DFT results

At the HSE06 level, the (010) surface of InAlO3 in Cc (9.1 Å film) shows a computed band gap of 3.68 eV.

Experiment gives bulk CdCl2 (R-3m) a band gap of 6.4 eV (single crystal, near-normal-incidence reflectance). According to r2SCAN+D4, a sheet of CdCl2 in R-3m (1 layer) has a computed band gap of 4.70 eV.

According to PBEsol, a (10-10) slab of HfMnGe in P-62m (11.3 Å film) has a computed band gap of 0.00 eV.

According to HSE03, a (11-20) slab of ordered Cd0.5Zn0.5S in R3m (6.0 Å film) has a computed band gap of 2.83 eV.